Computed values

| formula | space group | system | observed | functional | result |
|---|---|---|---|---|---|
| RhSn₂ | I4/mcm, tetragonal | - | volume = 19.37 Å³/atom (diffraction) | r²SCAN | volume 19.8 Å³/atom |
| Na₂SeS | P6₃mc, hexagonal | +0.8% biaxial strain in the (10-10) plane | - | HSE06 | computed band gap 1.84 eV |
| Cr₂Pd₂AgAu₃ | Fmmm, orthorhombic | - | - | r²SCAN | net moment 1.07 μB/atom |
| Zn₄Be₃Se₃Te₄ | R3m, rhombohedral | - | - | vdW-DF2 | computed band gap 0.73 eV |